Simulation summary

| formula | space group | case | functional | result | measured |
|---|---|---|---|---|---|
| TiYO<sub>3</sub>F | C2/m | - | DFT-r2SCAN | enthalpy of formation -3.75 eV atom⁻¹ | - |
| PtSrO<sub>3</sub> | Cmcm | - | DFT-HSE06 | net magnetic moment μ 0.00 μB per atom | - |
| Sn<sub>4</sub>AlGaRb<sub>2</sub> | P2<sub>1</sub> | - | strained cells' levels (r²SCAN, without spin-orbit coupling) | deformation potential E<sub>def</sub> of the valence band 2.0 eV | - |
| SnZnFe<sub>4</sub>Nb<sub>2</sub> | R-3m | - | DFT-r2SCAN | largest local moment 2.46 μ_B; net magnetization 0.00 T; abs(P(E<sub>F</sub>)) 0.00 %; ferromagnetic stabilization energy relative to the lowest competing magnetic order -159 meV per magnetic atom | - |
| (3 1 0) NbRaO<sub>3</sub> surface | Pm-3m | - | DFT-r2SCAN | WF 2.18 eV | - |
| LiYMgWN4 | Pna21 | - | r²SCAN, for one domain at 0 K | abs(d<sub>33</sub>) 204.3 pC/N | - |
| Ni<sub>2</sub>PrB<sub>2</sub>C | I4/mmm | - | Meep, on r²SCAN | wire-grid polarization extinction ratio (PER) at 365 nm 21.2 dB; WGP transmittance T at λ = 365 nm 64 % | - |
| 2H-molybdenum(IV) telluride | - | - | r²SCAN+rVV10 | lattice thermal conductivity κ<sub>a</sub> at 300 K from r2SCAN BTE calculations 26.13 W m⁻¹ K⁻¹; b-axis lattice thermal conductivity at 300 K from the Boltzmann transport equation with r2SCAN 26.13 W m⁻¹ K⁻¹; lattice thermal conductivity along the c axis at 300 K (BTE, r2SCAN) 2.41 W m⁻¹ K⁻¹; thermal-conductivity-weighted median phonon mean free path at 300 K from r2SCAN BTE calculations 100.3 nm; direction-averaged phonon thermal conductivity of the isotopically pure crystal at 300 K from the Boltzmann transport equation with r2SCAN 19.49 W m⁻¹ K⁻¹; four-phonon contribution to the total scattering rate of heat-carrying phonons at 300 K (BTE, r2SCAN) 3.1 % | thermal conductivity = 19 W/(m K) (single crystal, in the basal plane, 300 K, beam-offset TDTR), thermal conductivity = 2.5 W/(m K) (single crystal, along c, 300 K, TDTR) |
| WV<sub>2</sub>C<sub>3</sub> | P6<sub>3</sub>/mmc | - | DFT-r2SCAN | B<sub>0</sub> 342 GPa | - |
| AlGa<sub>2</sub>Mn<sub>5</sub> | I4/mmm | - | DFT-r2SCAN | B<sub>0</sub> 72 GPa | - |
| Au3TaSe4 | P-43m | - | r²SCAN+rVV10 | elastic shear modulus 16 GPa; elastic modulus (E) 43 GPa | - |
| YMg7 | P-6m2 | - | DFT-r2SCAN | highest Γ-point phonon frequency without LO–TO splitting 253 cm⁻¹; min. optical phonon freq. 74 cm⁻¹; in-phase vibration frequency of Y and its periodic replicas 133 cm⁻¹ | - |
| (0001) Ir<sub>3</sub>Lu<sub>5</sub> surface | P6<sub>3</sub>/mcm | alternative termination | DFT-r2SCAN | surface energy σ 1.15 J m⁻² | - |
| BaAgTiTaO6 | F-43m | - | DFT-HSE06 | computed band gap 3.11 eV | - |
| Ir<sub>4</sub>TiLa<sub>2</sub>Si<sub>3</sub> | P-4m2 | - | DFT-r2SCAN | ρ<sub>calc</sub> 10.89 g/cm3; energy of cohesion 6.58 eV atom⁻¹; Fermi-level density of states 0.47 per eV per atom | - |
| Hg3S2O7 | P2/c | no spin | rev-vdW-DF2 | ρ<sub>calc</sub> 6.35 g/cm3 | - |